Computed values

According to r2SCAN+rVV10, Na2PbO2 (space group Pbcn) has a bulk elastic modulus of 38 GPa.
According to r²SCAN, the (100) surface of rock-salt ScP (space group Fm-3m) has a workfunction of 4.42 eV.
At the r²SCAN level, L12 YPt3 shows a bulk elastic modulus of 186 GPa.
At the r2SCAN0 level, rhombohedral BaAl2O(BO3)2 (space group R32) shows an optical permittivity ε_opt of 2.30, a min. optical phonon freq. (Γ point) of 44 cm⁻¹ and a highest phonon frequency at Γ with the non-analytical term correction of 1449 cm⁻¹. Experiment gives it an electronic permittivity of 2.3 (along c, square of the refractive index at the longest measured wavelength).
According to r²SCAN, the (101) surface of tetragonal Cs3Ta(O2)4 (space group I-42m) has an ionization energy of 3.67 eV.
According to r2SCAN+DMFT at 600 K, monoclinic Bi5Ru2O12 (space group C2/m) has a relative change in resistivity for a tenfold reduction in the assumed scattering rate of 4 %, a κ_e(600 K) from paramagnetic DMFT of 0.6 W m-1 K-1 and a DMFT-calculated S²/ρ in the PM phase at 600 K of 0.5 μW/(cm K²).
At the r2SCAN+rVV10 level, rhombohedral Hg3In2Se6 (space group R3) shows a mean atomic volume of 28.8 Å³ per atom.
According to DD-r2SCANH with spin-orbit coupling, orthorhombic Sc2ZrO5 (space group Pnma) has an offset of the lowest direct gap above the band gap computed with DD-r²SCANH of 0.00 eV.
At the r2SCAN, from the Fermi surface level, Ta3Mo (space group Immm) shows a mean plasma energy ħω_p of 6.44 eV.
At the r²SCAN level, alpha-Gd2Si2O7 shows a modulus of rigidity (G) of 52 GPa and a Young modulus of 137 GPa.
According to Monte Carlo on r2SCAN's valleys, trigonal Li2ThN2 (space group P-3m1) (bands: r2scan, direction: fastest, kelvin: 300, field: 100, length: 50) has a maximum electron drift velocity of 0.77 10⁷ cm/s, a field required for 90% of maximum electron velocity of 770 kV/cm, an electron drift velocity at 100 kV/cm of 0.25 10⁷ cm/s, an average carrier energy for electrons under a 100 kV/cm applied field of 0.044 eV, an average electron velocity over the first 50 nm at 100 kV/cm of 0.24 10⁷ cm/s and a MC-simulated electron mobility μ_n along the applied field of 30 cm² V⁻¹ s⁻¹.
At the r2SCAN+rVV10 level, the (0001) surface of hexagonal AlTe (space group P63/mmc) shows an E_surf of 0.12 J m-2.
According to HSE06, GeTeS (space group P21/c) has a computed minimum direct band gap of 2.07 eV.
According to r2SCAN+rVV10, tetragonal SrHfN2 (space group P4/nmm) has a formation energy from the elements of -1.68 eV/atom.
At the HSE06 level, monoclinic Bi6TiO8(PO4)2 (space group C2) shows a computed minimum direct band gap of 4.18 eV, a computed fundamental gap including spin–orbit effects of 3.88 eV, a calculated density of 7.66 g/cm³ and an E_compound − E_competing phases of -12 meV atom⁻¹.
According to PBEsol+DMFT at 600 K with a fixed double counting, awaruite (FeNi3) (double counting: fixed, bands: pbesol, kelvin: 600) has a relative change in resistivity for a tenfold reduction in the assumed scattering rate of 23 % and a κ_e(600 K) from paramagnetic DMFT of 18.3 W m-1 K-1.
According to r2SCAN+rVV10, orthorhombic K6ZnBi5 (space group Pmmn) has a mean atomic volume of 39.8 Å³ per atom.
At the r²SCAN level, half-Heusler MgCuBi (space group F-43m) shows a calculated density of 7.66 g/cm³, an E_compound − E_competing phases of 29 meV atom⁻¹, a cohesive energy of the solid of 2.78 eV/atom and a density of states at the Fermi energy of 0.15 per eV per atom.
According to r²SCAN, the (100) surface of tetragonal LiY2AlO (space group P4/mmm) has an E_surf of 1.21 J m-2.
According to r2SCAN+rVV10, rhombohedral Sb16Se3 (space group R-3m) has a bulk elastic modulus of 41 GPa.
According to r2SCAN, from the Fermi surface, Ti8C2N3 (space group C2/m) has a mean plasma energy ħω_p of 2.87 eV.
At the Boltzmann equation in the hybrid HSE06 level, tetragonal Ag2HgGeTe4 (space group I-4) (temperature: 300) shows a mean phonon thermal conductivity at room temperature from Boltzmann transport with the HSE06 hybrid functional of 0.79 W m-1 K-1, a HSE06 Boltzmann-transport lattice thermal conductivity κ_l along the poorest-conducting direction at room temperature of 0.77 W m-1 K-1, a ratio of largest to smallest principal lattice thermal conductivity at room temperature from the phonon Boltzmann equation at the HSE06 level of 1.03, an average fractional linewidth Γ/ω at room temperature from the HSE06 phonon BTE of 5.82 % and a relative weight of the Wigner coherence term in κ_lat at room temperature (BTE with the HSE06 hybrid functional) of 10.50 %.
According to r²SCAN, monoclinic KNd2NbO6 (space group P21/c) (remark: 4f levels left out) has a computed band gap of 4.14 eV.
According to r²SCAN, the (10-14) surface of rhombohedral TmIn(BO3)2 (space group R-3) has an E_surf of 0.95 J m-2.